Relaxed structures from a DFT study of interstitial Pd in SrBi2Ta2O9 (Cmc21)

They can include metastable forms and reference structures, such as a clean host or a free molecule. Learned potentials proposed many of the starting structures, and made any amorphous part.

A periodic cell (Bi36O162PdSr18Ta36, charge +4), relaxed in r2SCAN:
253
Lattice="12.5713 8.3291 0 12.5713 -8.3291 0 0 0 -16.6749" pbc="T T T"
Bi 7.545 -1.237 -16.297
Bi 5.004 1.551 -16.288
Bi 7.575 4.268 -16.299
Bi 17.541 4.347 -16.276
Bi 17.607 -1.36 -16.184
Bi 20.135 1.502 -16.201
O 10.43 -2.722 -15.513
O 14.679 -2.712 -15.507
O 2.139 0.082 -15.498
O 22.993 0.058 -15.522
O 10.446 2.842 -15.513
O 14.753 2.818 -15.49
O 10.819 -5.509 -15.414
O 14.265 -5.508 -15.396
O 10.842 0.037 -15.41
O 14.364 0.034 -15.402
O 10.885 5.594 -15.397
O 14.274 5.596 -15.41
O 6.292 -2.688 -15.129
O 18.884 -2.738 -15.089
O 6.271 0.082 -15.122
O 18.846 0.063 -15.077
O 6.293 2.838 -15.095
O 18.836 2.865 -15.128
O 12.548 -7.189 -14.107
O 12.573 -1.614 -14.096
O 16.552 -1.088 -14.061
O 8.604 -1.025 -14.116
O 21.174 1.725 -14.116
O 3.944 1.777 -14.076
O 12.597 3.899 -14.097
O 8.629 4.535 -14.083
O 16.527 4.561 -14.14
Ta 10.479 -6.941 -14.01
Ta 14.669 -6.921 -14.004
Sr 12.543 -4.154 -14.008
Ta 10.455 -1.383 -14.013
Ta 14.676 -1.391 -13.999
Sr 12.572 1.372 -13.983
Ta 10.476 4.173 -14.006
Ta 14.671 4.17 -14.004
Sr 12.578 6.942 -13.982
Bi 7.53 -4.325 -13.555
Bi 5.032 -1.544 -13.55
Bi 7.542 1.224 -13.552
Bi 17.606 -4.339 -13.522
Bi 20.16 -1.585 -13.474
Bi 17.596 1.195 -13.486
O 10.46 -2.852 -12.73
O 14.669 -2.869 -12.731
O 2.096 -0.069 -12.727
O 23.035 -0.085 -12.731
O 10.48 2.698 -12.728
O 14.709 2.715 -12.703
O 10.851 -5.609 -12.627
O 14.231 -5.611 -12.622
O 10.856 -0.056 -12.625
O 14.29 -0.054 -12.622
O 10.893 5.492 -12.621
O 14.285 5.504 -12.623
O 6.298 -2.875 -12.376
O 18.853 -2.875 -12.312
O 6.286 -0.092 -12.348
O 18.904 -0.082 -12.297
O 6.314 2.69 -12.328
O 18.849 2.683 -12.346
O 16.511 -4.594 -11.343
O 8.612 -4.547 -11.314
Ta 14.652 -4.206 -11.255
O 12.568 -3.931 -11.293
O 3.966 -1.769 -11.324
O 21.202 -1.79 -11.341
O 8.621 1.007 -11.321
O 16.537 0.995 -11.312
O 12.582 1.623 -11.289
O 12.574 7.166 -11.277
Sr 12.559 -6.963 -11.205
Ta 10.467 -4.181 -11.23
Ta 2.112 -1.4 -11.23
Sr 12.565 -1.401 -11.221
Ta 10.473 1.375 -11.235
Ta 14.681 1.37 -11.221
Sr 12.591 4.15 -11.201
Ta 10.488 6.919 -11.227
Bi 7.605 -1.188 -10.823
Bi 5.017 1.604 -10.793
Bi 20.136 1.56 -10.819
Bi 17.605 4.375 -10.789
Bi 17.605 -1.223 -10.746
Bi 7.554 4.339 -10.741
O 14.7 -2.723 -9.966
O 10.469 -2.707 -9.941
O 10.888 0.042 -9.854
O 2.125 0.063 -9.943
O 23.015 0.064 -9.948
O 10.453 2.836 -9.931
O 14.693 2.816 -9.907
O 10.869 -5.509 -9.848
O 14.268 -5.509 -9.845
O 14.277 0.033 -9.845
O 10.867 5.59 -9.84
O 14.305 5.585 -9.844
O 6.32 -2.648 -9.64
O 6.313 0.096 -9.582
O 18.853 2.845 -9.581
O 18.853 -2.687 -9.542
O 18.887 0.109 -9.546
O 6.3 2.853 -9.546
O 8.637 -0.97 -8.574
O 16.538 -1.014 -8.581
O 12.57 -7.184 -8.532
Ta 10.493 -6.93 -8.453
Ta 14.677 -6.912 -8.456
O 12.597 -1.61 -8.493
Ta 10.467 -1.364 -8.459
Ta 14.698 -1.426 -8.507
Sr 12.564 1.408 -8.49
O 3.962 1.768 -8.548
O 21.206 1.804 -8.526
O 12.575 3.933 -8.499
O 16.56 4.538 -8.512
O 8.621 4.565 -8.503
Sr 12.569 -4.151 -8.434
Ta 10.478 4.182 -8.45
Ta 14.713 4.187 -8.445
Sr 12.585 6.944 -8.442
Bi 5.119 -1.368 -8.201
Bi 7.654 -4.383 -8.088
Bi 17.67 1.275 -8.084
Bi 17.569 -4.331 -7.974
Bi 20.108 -1.566 -7.974
Bi 7.549 1.298 -8.027
O 10.469 -2.829 -7.162
O 14.703 -2.843 -7.171
O 2.1 -0.056 -7.168
O 23.062 -0.066 -7.161
O 10.897 -5.589 -7.074
O 14.275 -5.595 -7.07
O 10.884 -0.015 -7.063
O 14.356 -0.049 -7.071
O 10.488 2.72 -7.143
O 14.712 2.735 -7.111
O 10.874 5.525 -7.062
O 14.294 5.509 -7.064
O 6.42 -2.706 -6.957
O 18.867 2.767 -6.861
O 18.793 -2.812 -6.751
O 6.275 -0.002 -6.834
O 6.325 2.757 -6.77
O 18.846 -0.037 -6.747
O 8.622 -4.584 -5.812
O 16.531 -4.558 -5.803
O 3.986 -1.718 -5.843
O 21.168 -1.729 -5.78
Sr 12.576 -6.952 -5.656
Ta 10.468 -4.187 -5.679
Ta 14.679 -4.176 -5.665
O 12.592 -3.921 -5.722
Ta 2.084 -1.375 -5.692
Sr 12.543 -1.439 -5.691
Ta 23.005 -1.404 -5.68
O 8.594 1.069 -5.739
Ta 14.561 1.303 -5.742
Ta 10.431 1.377 -5.674
O 12.622 1.669 -5.7
Sr 12.556 4.198 -5.696
O 12.616 7.142 -5.697
Bi 17.654 4.705 -5.613
O 16.552 1.152 -5.498
Bi 20.082 1.588 -5.252
Bi 17.636 -1.226 -5.208
Bi 7.569 -1.129 -5.226
Bi 5.004 1.578 -5.201
Bi 7.479 4.31 -5.24
O 10.459 -2.711 -4.395
O 14.777 -2.701 -4.379
O 2.14 0.062 -4.387
O 23.061 0.061 -4.398
O 10.473 2.831 -4.371
O 10.872 -5.509 -4.298
O 14.292 -5.507 -4.288
O 10.886 0.038 -4.308
O 14.24 0 -4.312
O 14.748 2.733 -4.276
O 10.83 5.592 -4.286
O 14.387 5.571 -4.287
O 6.274 -2.64 -4.125
Pd 16.739 2.601 -4.08
O 18.742 2.863 -4.094
O 18.83 -2.682 -4.003
O 6.249 0.101 -4.004
O 6.292 2.868 -3.996
O 18.86 0.109 -3.925
O 21.184 1.779 -3.066
O 12.599 3.931 -3.058
O 12.58 -7.168 -2.968
O 12.594 -1.658 -2.973
O 8.611 -1.005 -3.03
O 3.958 1.768 -3.008
Ta 14.674 -6.93 -2.889
Sr 12.561 -4.188 -2.877
Ta 10.443 -1.378 -2.906
Ta 14.596 -1.381 -2.887
O 16.507 -0.867 -2.871
Sr 12.542 1.397 -2.888
Ta 23.023 1.397 -2.909
Ta 10.456 4.174 -2.894
O 16.529 4.241 -2.898
O 8.608 4.498 -2.906
Sr 12.554 6.989 -2.904
Ta 14.557 4.227 -2.824
Bi 7.493 -4.419 -2.403
Bi 17.576 -4.374 -2.386
Bi 20.203 -1.709 -2.369
Bi 5.072 -1.567 -2.417
Bi 7.505 1.224 -2.434
Bi 17.657 0.903 -2.239
O 10.455 -2.835 -1.62
O 14.689 -2.845 -1.608
O 2.121 -0.072 -1.607
O 23.019 -0.084 -1.628
O 10.552 2.708 -1.601
O 14.519 2.748 -1.553
O 10.855 -5.61 -1.521
O 14.285 -5.601 -1.504
O 10.875 -0.044 -1.52
O 14.204 -0.04 -1.516
O 10.935 5.492 -1.526
O 14.259 5.539 -1.502
O 18.806 2.513 -1.302
O 18.873 -2.962 -1.195
O 6.289 -2.928 -1.246
O 6.265 -0.141 -1.248
O 6.268 2.628 -1.207
O 18.935 -0.259 -1.109
O 16.505 1.018 -0.429
O 8.588 -4.56 -0.312
O 16.521 -4.549 -0.196
O 12.551 -3.942 -0.187
O 21.233 -1.867 -0.25
O 3.949 -1.791 -0.215
O 8.6 1.024 -0.219
O 12.577 7.195 -0.171
Sr 12.557 -6.936 -0.106
Ta 10.446 -4.186 -0.133
Ta 14.666 -4.183 -0.11
Ta 2.109 -1.371 -0.084
Sr 12.55 -1.416 -0.082
Ta 10.436 1.362 -0.112
Ta 14.592 1.38 -0.119
O 12.589 1.592 -0.088
Sr 12.552 4.139 -0.054
Ta 10.501 6.92 -0.117

A periodic cell (Bi36O162PdSr18Ta36), relaxed in r2SCAN:
253
Lattice="12.5713 8.3291 0 12.5713 -8.3291 0 0 0 -16.6749" pbc="T T T"
Bi 17.611 -1.28 -16.251
Bi 7.539 -1.214 -16.309
Bi 20.112 1.541 -16.29
Bi 5.029 1.568 -16.309
Bi 7.563 4.335 -16.304
Bi 17.597 4.334 -16.315
O 10.442 -2.69 -15.526
O 14.679 -2.693 -15.52
O 2.11 0.081 -15.519
O 23.03 0.084 -15.514
O 10.47 2.86 -15.523
O 14.686 2.857 -15.515
O 10.859 -5.497 -15.393
O 14.261 -5.497 -15.399
O 10.889 0.059 -15.402
O 14.247 0.053 -15.391
O 10.902 5.607 -15.389
O 14.271 5.607 -15.396
O 6.303 -2.695 -15.12
O 18.856 -2.711 -15.084
O 6.263 0.085 -15.116
O 18.872 0.071 -15.072
O 6.299 2.861 -15.107
O 18.825 2.85 -15.109
O 12.567 -7.184 -14.082
O 12.562 -1.64 -14.077
O 8.618 -0.992 -14.123
O 16.515 -1.025 -14.099
O 3.946 1.779 -14.109
O 21.187 1.767 -14.092
O 12.578 3.919 -14.069
O 8.63 4.55 -14.114
O 16.523 4.55 -14.105
Ta 10.468 -6.927 -14.008
Ta 14.668 -6.924 -14.014
Sr 12.564 -4.158 -13.99
Ta 10.466 -1.374 -14.017
Ta 14.659 -1.375 -14.01
Sr 12.564 1.405 -13.978
Ta 10.477 4.184 -14.013
Ta 14.674 4.182 -14.006
Sr 12.578 6.956 -13.987
Bi 7.539 -4.347 -13.554
Bi 17.602 -4.343 -13.53
Bi 5.032 -1.568 -13.54
Bi 20.122 -1.561 -13.513
Bi 7.534 1.214 -13.539
Bi 17.598 1.206 -13.541
O 10.441 -2.855 -12.75
O 14.676 -2.857 -12.742
O 2.111 -0.073 -12.741
O 23.021 -0.08 -12.737
O 10.448 2.7 -12.745
O 14.696 2.698 -12.736
O 10.879 -5.608 -12.624
O 14.26 -5.603 -12.623
O 10.861 -0.05 -12.626
O 14.263 -0.05 -12.624
O 10.875 5.501 -12.618
O 14.273 5.503 -12.618
O 6.307 -2.875 -12.352
O 18.84 2.677 -12.361
O 18.843 -2.869 -12.323
O 6.268 -0.09 -12.338
O 18.865 -0.094 -12.329
O 6.296 2.686 -12.33
O 8.619 -4.581 -11.365
O 16.514 -4.553 -11.328
O 12.555 -3.917 -11.307
O 3.953 -1.76 -11.342
O 21.193 -1.777 -11.323
O 8.609 1.014 -11.335
O 16.515 0.989 -11.303
O 12.56 1.642 -11.312
O 12.571 7.186 -11.303
Sr 12.569 -6.949 -11.215
Ta 10.462 -4.179 -11.239
Ta 14.663 -4.172 -11.234
Ta 2.106 -1.395 -11.234
Sr 12.555 -1.398 -11.223
Ta 10.461 1.382 -11.241
Ta 14.67 1.376 -11.231
Sr 12.574 4.159 -11.211
Ta 10.472 6.93 -11.233
Bi 7.561 -1.202 -10.77
Bi 17.598 -1.224 -10.761
Bi 5.017 1.579 -10.761
Bi 20.132 1.568 -10.799
Bi 17.607 4.338 -10.784
Bi 7.541 4.341 -10.746
O 10.39 -2.701 -9.978
O 14.662 -2.703 -9.965
O 2.121 0.082 -9.962
O 23.033 0.074 -9.96
O 10.453 2.854 -9.958
O 14.677 2.853 -9.955
O 10.857 0.054 -9.857
O 14.229 0.053 -9.859
O 10.872 -5.496 -9.849
O 14.259 -5.5 -9.848
O 10.869 5.605 -9.843
O 14.271 5.61 -9.845
O 6.292 -2.663 -9.595
O 6.269 0.091 -9.559
O 18.896 0.07 -9.572
O 6.298 2.858 -9.554
O 18.868 2.884 -9.625
O 18.838 -2.695 -9.539
O 12.523 -1.667 -8.587
O 8.609 -0.982 -8.581
O 16.478 -0.991 -8.598
O 3.946 1.782 -8.558
O 21.2 1.786 -8.591
O 16.528 4.556 -8.568
O 12.568 -7.179 -8.533
Ta 10.469 -6.925 -8.459
Ta 14.666 -6.919 -8.458
Ta 10.46 -1.379 -8.467
Ta 14.636 -1.36 -8.462
Sr 12.531 1.42 -8.475
O 12.568 3.939 -8.521
Ta 10.474 4.186 -8.454
Ta 14.687 4.189 -8.457
O 8.618 4.543 -8.55
Sr 12.566 -4.161 -8.438
Sr 12.568 6.955 -8.439
Bi 5.075 -1.497 -8.053
Bi 17.625 1.199 -8.064
Bi 7.572 -4.327 -8.022
Bi 17.595 -4.334 -7.968
Bi 20.122 -1.572 -7.972
Bi 7.54 1.243 -8.002
O 10.453 -2.846 -7.182
O 14.655 -2.833 -7.179
O 2.096 -0.062 -7.185
O 23.011 -0.07 -7.177
O 10.46 2.705 -7.182
O 14.683 2.714 -7.174
O 10.877 -5.603 -7.07
O 14.27 -5.595 -7.067
O 14.089 -0.063 -7.114
O 10.845 -0.049 -7.072
O 10.864 5.51 -7.063
O 14.284 5.511 -7.065
O 18.886 2.69 -6.889
O 6.356 -2.781 -6.836
O 18.871 -0.105 -6.791
O 6.271 -0.044 -6.793
O 6.304 2.704 -6.781
O 18.843 -2.86 -6.749
O 16.316 0.647 -6.114
O 8.622 -4.558 -5.826
O 16.518 -4.519 -5.787
O 21.187 -1.783 -5.769
O 3.947 -1.681 -5.762
O 8.602 1.062 -5.762
O 12.563 1.63 -5.771
O 12.563 7.195 -5.755
Ta 10.459 -4.181 -5.679
Ta 14.666 -4.168 -5.678
O 12.563 -3.929 -5.739
Sr 12.531 -1.42 -5.652
Ta 23.026 -1.395 -5.671
Ta 10.453 1.376 -5.682
Ta 14.567 1.362 -5.71
Sr 12.567 4.169 -5.662
Ta 14.641 6.949 -5.677
Sr 12.565 -6.936 -5.646
Bi 17.573 4.603 -5.259
Bi 17.7 -1.296 -5.19
Bi 7.571 -1.157 -5.2
Bi 5.029 1.558 -5.2
Bi 20.06 1.592 -5.218
Bi 7.571 4.281 -5.189
Pd 17.206 1.9 -4.794
O 10.436 -2.698 -4.404
O 14.683 -2.693 -4.398
O 2.083 0.09 -4.404
O 23.012 0.077 -4.393
O 14.598 2.848 -4.396
O 10.498 2.851 -4.408
O 10.85 -5.501 -4.283
O 14.272 -5.49 -4.283
O 14.258 0.047 -4.283
O 10.872 0.059 -4.295
O 10.875 5.609 -4.282
O 14.254 5.614 -4.296
O 18.881 -2.768 -3.964
O 6.317 -2.57 -3.991
O 6.287 0.14 -4.009
O 6.303 2.856 -4
O 18.887 3.012 -4.037
O 18.997 -0.065 -3.889
O 12.562 -7.177 -2.958
O 12.553 -1.633 -2.964
O 8.627 -0.967 -3.009
O 3.945 1.756 -3.009
O 21.184 1.793 -2.952
O 8.629 4.481 -3.024
O 16.504 4.637 -3.042
Ta 14.668 -6.923 -2.893
Sr 12.561 -4.162 -2.87
Ta 10.468 -1.375 -2.893
Ta 14.663 -1.378 -2.893
O 16.523 -1.054 -2.892
Sr 12.567 1.405 -2.87
Ta 23.021 1.402 -2.886
O 12.574 3.939 -2.928
Ta 10.484 4.172 -2.893
Ta 14.679 4.177 -2.904
Sr 12.566 6.955 -2.861
Bi 7.542 -4.357 -2.369
Bi 17.617 -4.333 -2.416
Bi 20.128 -1.58 -2.422
Bi 5.026 -1.527 -2.395
Bi 7.545 1.233 -2.424
Bi 17.543 1.06 -2.23
O 10.434 -2.852 -1.623
O 14.641 -2.857 -1.619
O 2.115 -0.076 -1.623
O 23.002 -0.081 -1.611
O 10.463 2.69 -1.624
O 14.753 2.702 -1.621
O 10.872 -5.603 -1.498
O 14.268 -5.604 -1.5
O 10.872 -0.051 -1.5
O 14.265 -0.043 -1.507
O 10.84 5.503 -1.499
O 14.274 5.499 -1.503
O 6.279 -2.866 -1.213
O 18.849 -2.893 -1.204
O 6.289 -0.08 -1.216
O 6.295 2.679 -1.217
O 18.833 2.668 -1.187
O 18.943 -0.164 -1.105
O 8.615 -4.558 -0.203
O 16.517 -4.537 -0.203
O 12.556 -3.924 -0.174
O 3.95 -1.763 -0.203
O 8.621 1.015 -0.19
O 12.588 1.647 -0.197
O 12.57 7.18 -0.188
Sr 12.566 -6.953 -0.091
Ta 10.467 -4.179 -0.113
Ta 14.669 -4.176 -0.114
O 21.197 -1.805 -0.11
Sr 12.569 -1.404 -0.096
O 16.506 0.958 -0.135
Ta 10.462 1.375 -0.113
Ta 14.644 1.381 -0.104
Sr 12.571 4.171 -0.092
Ta 10.459 6.928 -0.101
Ta 14.671 6.927 -0.117

A periodic cell (Bi36O162PdSr18Ta36, charge +1, atomic moments summing to 1 μB), relaxed in r2SCAN with forces of up to 0.11 eV/Å left:
253
Lattice="12.5713 8.3291 0 12.5713 -8.3291 0 0 0 -16.6749" pbc="T T T"
Bi 5.135 1.407 -16.49
Bi 17.631 -1.259 -16.352
Bi 7.631 4.372 -16.399
Bi 7.565 -1.29 -16.342
Bi 20.116 1.536 -16.305
Bi 17.598 4.308 -16.307
O 10.451 -2.714 -15.518
O 14.701 -2.721 -15.489
O 2.099 0.062 -15.516
O 23.038 0.072 -15.517
O 10.463 2.842 -15.526
O 14.678 2.844 -15.524
O 10.871 -5.511 -15.402
O 14.294 -5.506 -15.397
O 10.848 0.045 -15.408
O 14.249 0.057 -15.419
O 10.882 5.6 -15.41
O 14.27 5.598 -15.409
O 6.46 2.702 -15.283
O 18.867 -2.743 -15.188
O 6.285 -0.001 -15.157
O 6.325 -2.744 -15.116
O 18.865 0.055 -15.112
O 18.835 2.831 -15.103
O 8.621 4.54 -14.168
O 12.584 -7.169 -14.077
O 12.556 -1.622 -14.145
Ta 14.576 -1.329 -14.07
O 8.607 -1.074 -14.108
O 16.501 -0.988 -14.107
O 3.978 1.693 -14.123
O 21.189 1.754 -14.117
O 12.571 3.925 -14.089
O 16.522 4.525 -14.135
Ta 10.464 -6.93 -14.014
Sr 12.571 -4.175 -14.009
Ta 10.464 -1.387 -14.02
Ta 2.105 1.387 -14.021
Sr 12.546 1.424 -14.011
Ta 10.462 4.177 -14.021
Ta 14.668 4.175 -14.018
Sr 12.571 6.95 -13.994
Bi 17.732 -4.658 -13.839
Bi 7.534 -4.336 -13.543
Bi 5.035 -1.576 -13.549
Bi 20.093 -1.566 -13.531
Bi 7.62 1.109 -13.546
Bi 17.632 1.212 -13.52
O 10.497 -2.853 -12.735
O 14.494 -2.799 -12.694
O 2.103 -0.074 -12.736
O 23.039 -0.074 -12.737
O 10.452 2.691 -12.75
O 14.679 2.702 -12.74
O 10.863 -5.603 -12.625
O 14.301 -5.593 -12.627
O 10.884 -0.062 -12.64
O 14.248 -0.032 -12.636
O 10.857 5.497 -12.63
O 14.277 5.5 -12.629
Pd 16.628 -2.554 -12.549
O 18.826 -2.912 -12.418
O 6.289 -0.141 -12.358
O 6.353 2.597 -12.389
O 6.3 -2.883 -12.339
O 18.894 -0.065 -12.312
O 18.843 2.703 -12.321
O 3.953 -1.76 -11.35
O 21.183 -1.767 -11.353
O 8.635 0.959 -11.371
O 8.619 -4.535 -11.32
O 16.504 -4.491 -11.275
O 12.555 -3.951 -11.269
O 16.518 1.051 -11.29
O 12.559 1.63 -11.304
O 12.563 7.169 -11.305
Sr 12.564 -6.97 -11.223
Ta 10.473 -4.18 -11.227
Ta 14.624 -4.21 -11.189
Sr 12.569 -1.409 -11.205
Ta 10.476 1.375 -11.237
Ta 14.656 1.386 -11.236
Sr 12.566 4.164 -11.218
Ta 10.463 6.927 -11.239
Ta 14.677 6.925 -11.236
Bi 7.541 -1.231 -10.757
Bi 5.056 1.564 -10.771
Bi 17.605 4.337 -10.754
Bi 7.508 4.397 -10.769
Bi 20.156 1.626 -10.738
Bi 17.598 -1.026 -10.548
O 10.458 -2.698 -9.958
O 2.108 0.074 -9.961
O 23.011 0.076 -9.959
O 10.436 2.846 -9.965
O 14.656 2.855 -9.959
O 14.662 -2.708 -9.93
O 14.272 0.044 -9.852
O 10.872 -5.507 -9.844
O 14.247 -5.516 -9.833
O 10.871 0.047 -9.845
O 10.86 5.601 -9.85
O 14.277 5.604 -9.844
O 6.283 -2.663 -9.554
O 6.279 0.11 -9.581
O 6.293 2.896 -9.586
O 18.845 -2.641 -9.526
O 18.869 2.923 -9.549
O 18.96 0.196 -9.43
O 3.947 1.776 -8.573
O 8.61 4.559 -8.559
O 12.569 -7.194 -8.515
O 12.572 -1.627 -8.517
Ta 10.46 -1.372 -8.451
O 8.614 -1.01 -8.541
O 16.506 -0.965 -8.488
O 21.21 1.828 -8.539
O 12.559 3.931 -8.523
Ta 10.455 4.178 -8.46
Ta 14.667 4.178 -8.454
O 16.519 4.539 -8.538
Ta 10.478 -6.93 -8.45
Sr 12.562 -4.158 -8.414
Ta 14.641 -1.374 -8.438
Ta 2.108 1.382 -8.443
Sr 12.565 1.407 -8.436
Sr 12.563 6.94 -8.44
Bi 7.57 -4.312 -7.967
Bi 17.606 -4.33 -7.994
Bi 5.018 -1.57 -7.973
Bi 7.547 1.215 -7.984
Bi 20.137 -1.549 -7.932
Bi 17.614 1.285 -7.886
O 10.46 -2.858 -7.184
O 14.685 -2.846 -7.166
O 2.134 -0.086 -7.179
O 23.004 -0.08 -7.181
O 10.449 2.696 -7.188
O 14.679 2.694 -7.185
O 10.886 -5.609 -7.056
O 14.275 -5.609 -7.066
O 10.875 -0.054 -7.064
O 14.248 -0.046 -7.055
O 10.852 5.5 -7.065
O 14.264 5.498 -7.063
O 6.297 -2.858 -6.771
O 18.836 -2.856 -6.767
O 6.271 -0.091 -6.793
O 6.3 2.686 -6.806
O 18.872 2.713 -6.753
O 18.877 -0.075 -6.726
O 16.525 -4.553 -5.782
O 8.629 -4.549 -5.769
O 3.946 -1.786 -5.767
O 8.615 1.003 -5.786
O 16.519 1.025 -5.768
O 12.568 7.189 -5.76
Ta 10.477 -4.182 -5.673
Ta 14.679 -4.183 -5.671
O 12.578 -3.925 -5.739
O 21.191 -1.767 -5.747
Ta 10.463 1.375 -5.68
Ta 14.659 1.377 -5.672
O 12.566 1.636 -5.735
Sr 12.558 4.155 -5.664
Ta 10.476 6.928 -5.674
Ta 14.671 6.921 -5.675
Sr 12.577 -6.95 -5.648
Sr 12.567 -1.404 -5.644
Bi 7.537 -1.22 -5.218
Bi 17.603 -1.216 -5.196
Bi 5.036 1.564 -5.218
Bi 20.131 1.561 -5.167
Bi 7.548 4.338 -5.216
Bi 17.607 4.335 -5.196
O 10.459 -2.7 -4.406
O 14.697 -2.711 -4.388
O 2.111 0.069 -4.401
O 23.032 0.08 -4.401
O 10.448 2.855 -4.409
O 14.687 2.859 -4.405
O 10.876 -5.499 -4.28
O 14.277 -5.507 -4.283
O 14.276 0.05 -4.284
O 10.863 0.051 -4.288
O 10.885 5.606 -4.287
O 14.252 5.605 -4.286
O 6.307 -2.693 -4.004
O 18.851 -2.682 -4.014
O 6.277 0.087 -4.017
O 18.879 0.081 -3.977
O 6.306 2.873 -4.04
O 18.843 2.859 -3.987
O 12.575 -7.181 -2.96
O 12.572 -1.637 -2.968
O 8.618 -1.016 -2.994
O 16.524 -1.002 -2.976
O 3.959 1.761 -3.002
O 21.198 1.774 -2.989
O 12.574 3.915 -2.964
O 8.623 4.559 -3.009
O 16.516 4.574 -3.001
Ta 10.481 -6.93 -2.894
Sr 12.584 -4.16 -2.869
Ta 10.47 -1.382 -2.902
Ta 14.678 -1.379 -2.894
Ta 2.111 1.396 -2.898
Sr 12.563 1.394 -2.881
Ta 10.469 4.179 -2.902
Ta 14.661 4.187 -2.91
Sr 12.569 6.956 -2.87
Bi 17.613 -4.352 -2.451
Bi 20.122 -1.556 -2.463
Bi 7.591 1.19 -2.477
Bi 7.554 -4.361 -2.404
Bi 5.023 -1.604 -2.444
Bi 17.601 1.202 -2.411
O 10.463 -2.853 -1.618
O 14.68 -2.842 -1.602
O 2.121 -0.078 -1.621
O 23.027 -0.076 -1.622
O 10.447 2.7 -1.632
O 14.699 2.701 -1.635
O 10.882 -5.607 -1.506
O 14.286 -5.604 -1.506
O 10.88 -0.056 -1.519
O 14.263 -0.051 -1.51
O 10.874 5.498 -1.511
O 14.27 5.497 -1.508
O 18.862 -2.873 -1.264
O 6.318 2.649 -1.305
O 6.302 -2.871 -1.218
O 6.304 -0.1 -1.24
O 18.878 -0.105 -1.216
O 18.845 2.675 -1.207
O 8.627 0.972 -0.263
O 8.626 -4.563 -0.22
O 16.548 -4.542 -0.22
O 12.573 -3.935 -0.171
O 3.957 -1.772 -0.221
O 21.202 -1.788 -0.221
O 16.513 0.995 -0.224
Ta 14.673 1.396 -0.151
O 12.568 1.628 -0.2
O 12.57 7.18 -0.2
Sr 12.584 -6.952 -0.095
Ta 10.479 -4.188 -0.12
Ta 14.707 -4.191 -0.117
Sr 12.555 -1.412 -0.138
Ta 10.463 1.368 -0.131
Sr 12.565 4.152 -0.098
Ta 10.483 6.929 -0.119
Ta 14.678 6.919 -0.12
